[revPBE+D3] hexagonal vanadium diboride: a = 2.955 Å, lattice parameter c = 2.961 Å [experimental value: a = 2.998, c = 3.055 Å (C32 (AlB2 type))]
[DFT-PBEsol] magnesium aluminium oxide spinel: a = 8.106 Å [experimental value: a = 8.08 Å]
[optB86b-vdW] Sn3Y5 [P63/mcm]: a = 8.904 Å, lattice parameter c = 6.516 Å [experimental value: a = 8.902, c = 6.536 Å (precipitate in Ti alloy)]
[r2SCAN+D3] Re2C [P63/mmc]: formation energy = -0.1 eV/atom
[DFT-HSE06] terbium(III) nitride (TbN) [Fm-3m] (remark: 4f levels left out): computed energy gap = 0.8 eV
[optB86b-vdW] PbBrF [P4/nmm]: elastic modulus C33 = 46.7 GPa, elastic modulus C44 = 20.8 GPa, elastic modulus C66 = 30.6 GPa
[rVV10] uranium diarsenide (UAs2) [P4/nmm]: a = 4.033 Å, lattice parameter c = 8.263 Å [experimental value: a = 3.962, c = 8.132 Å (Cu2Sb type)]
[r2SCAN+U] Cr2(SO4)3 [R-3]: a = 8.139 Å, lattice parameter c = 22.098 Å [experimental value: a = 8.132, c = 21.943 Å (hexagonal)]
[LAK] antimony telluride iodide (SbTeI) [C2/m]: a = 14.380 Å, cell length b = 4.389 Å, lattice parameter c = 9.826 Å, unit cell parameter beta = 129.16 degrees [experimental value: a = 13.698, b = 4.229, c = 9.191 Å (monoclinic, single crystal, single-crystal XRD, on the paper's own axes)]
[r2SCANh] GaNb4S8 [F-43m]: cell volume per atom = 19 Å^3/atom [experimental value: volume 19.15 Å³/atom (50 K, diffraction)]
[r2SCAN+D4] cubic SrF2 [Fm-3m]: shear modulus (isotropic average) = 35.8 GPa, isotropic Young's modulus = 92.8 GPa, Poisson's ratio of a randomly oriented polycrystal = 0.295, elastic modulus C11 = 129 GPa, elastic modulus C12 = 48.8 GPa, elastic modulus C13 = 48.8 GPa [experimental value: shear modulus 34.95 GPa (fluorite, 298 K, Hill average of single-crystal constants, ultrasonic pulse), Young's modulus 89 GPa, Poisson's ratio 0.29 (cubic, 293 K, polycrystal average from single-crystal data), C11 124 GPa (single crystal), C12 43.05 GPa (fluorite, single crystal, 300 K, ultrasonic)]
[r2SCAN+D3] chalcopyrite zinc silicon diphosphide [I-42d]: static dielectric constant = 11 [experimental value: static permittivity 11.2]
[DFT-PBE] YAG (yttrium aluminium garnet) [Ia-3d]: shear modulus (isotropic average) = 102 GPa, isotropic Young's modulus = 255 GPa, Poisson's ratio of a randomly oriented polycrystal = 0.247, elastic modulus C11 = 300 GPa, elastic modulus C12 = 102 GPa, elastic modulus C13 = 102 GPa [experimental value: shear modulus 114 GPa (single crystal, 295 K, from measured single-crystal elastic constants), Young's modulus 283 GPa (garnet), Poisson's ratio 0.25 (garnet, single crystal, laser rod material), C11 334 GPa (295 K), C12 113 GPa (cubic)]
[r2SCAN0] Cs2F6KMn [Fm-3m]: magnetization M = 0.4 μB per atom
[BEEF-vdW] CeIn3 [Pm-3m]: Ce spin magnetic moment ms = 1.01 μB [experimental value: ordered moment 0.5 μB (cubic AuCu3 type, for Ce, neutron diffraction)]
[DFT (LDA)] pyrite-type PtSb2 [Pa-3]: K0 = 128 GPa